DFT results

compound, space group, case, functional, remark, result, measured
Ta5B2C4, "P6_3/mmc, hexagonal", -, r2SCAN, -, surface energy of the easiest face's energetically favored termination at the upper limit of the C chemical potential 2.34 J/m2; work function of the most stable termination of the lowest-energy surface in the C-rich limit 3.93 eV, -
HfTmN2, "P6_3/mmc, hexagonal", "neutral N-site vacancy, N-rich limit", r2SCAN, -, formation enthalpy 4.05 eV, -
Co2Pt2N, I4/mmm, -, r2SCAN, -, rigidity modulus 85 GPa; Young's modulus 228 GPa, -
CoGe2As4, "P-3m1, trigonal", -, r2SCAN, -, net magnetization 0.00 μB/atom, -
VAgO3, "Cmcm, orthorhombic", -, r2SCAN, -, average volume per atom 16.6 Å3/atom, VAgO3 (C2/c): volume = 14.08 Å³/atom (diffraction)
(0 6 1)-oriented Cu2SrSi surface, "Cmcm, orthorhombic", -, r2SCAN, -, work function Φ 3.29 eV, -
(1 0 1)-oriented AlPt2Ge surface, "P2_1/c, monoclinic", -, PBEsol, -, work function Φ 4.70 eV, -
SiC, P-3m1, (01-18) surface, r2SCAN, perhaps lowered by a distortion, surface energy σ 3.27 J/m2, "SiC (hexagonal, P63mc): mean surface energy = 3 J/m²"
Y2O2Se, I4/mmm, -, r2SCAN+rVV10, -, mass density 5.51 g/cc; energy above the convex hull of competing phases 45 meV atom⁻¹; energy of cohesion 6.84 eV atom⁻¹, -
Al2Se3O12, "P2_13, cubic", -, HSE06, -, calculated electronic band gap 5.41 eV, -
Sc2CBi, "R-3m, rhombohedral", -, r2SCAN, -, average volume per atom 18.9 Å3/atom, -
AgY3F10, "Fm-3m, cubic", -, r2SCAN, -, formation enthalpy -3.98 eV atom⁻¹, -
(10-10)-oriented BeNi2Co3Ge3 surface, "P6_3/mcm, hexagonal", slab: large, RPBE, -, RPBE-calculated hydrogen adsorption energy ΔE_H* -0.32 eV; RPBE-calculated sulfur adsorption energy ΔE_S* -0.92 eV; hydrogen adsorption energy minus sulfur adsorption energy calculated with the RPBE functional 0.60 eV, -
Ca2SrB12O21, "Pmn2_1, orthorhombic", neutral Ca-site vacancy, r2SCAN, -, total magnetic moment change ΔM upon vacancy formation 2 μ_B, -
SnV4O12, R-3, -, r2SCAN, -, mass density 3.18 g/cc; energy above the convex hull of competing phases 17 meV atom⁻¹; energy of cohesion 5.62 eV atom⁻¹, -
Hf3Zr2N4, C2/m, -, r2SCAN, -, formation enthalpy -1.73 eV atom⁻¹, -
GaCa2Si3, "Imm2, orthorhombic", interstitial H, r2SCAN, -, M_tot(host cell + one H atom) − M_tot(host cell) 0.00 μ_B, -
(1 1 2)-oriented Sn7Pt4Mg surface, "I-42m, tetragonal", -, PBEsol, -, surface energy σ 0.74 J/m2, -
TiO2, "Pbcn, orthorhombic", -, r2SCAN, -, formation enthalpy -3.31 eV atom⁻¹, TiO2 (phase not stated): formation enthalpy = -218 kcal/mol (298 K)
Nb2AlLiSe4Cl3, "R3, rhombohedral", -, optB86b-vdW, -, average volume per atom 23.9 Å3/atom, -
KScSe2, R-3m, -, r2SCAN, -, mass density 3.85 g/cc; energy above the convex hull of competing phases -131 meV atom⁻¹; energy of cohesion 4.37 eV atom⁻¹, -
wadeite-type HfRb2Si3O9, -, -, r2SCAN, -, net magnetization 0.00 μB/atom, -
AlNi14Ti, "P4/mmm, tetragonal", -, r2SCAN, -, mass density 8.56 g/cc; energy above the convex hull of competing phases 42 meV atom⁻¹; energy of cohesion 4.77 eV atom⁻¹; N(EF) 0.99 per eV per atom, -
TiULu2O8, "C2, monoclinic", -, HSE06, -, calculated min. direct gap 3.75 eV; mass density 8.66 g/cc, -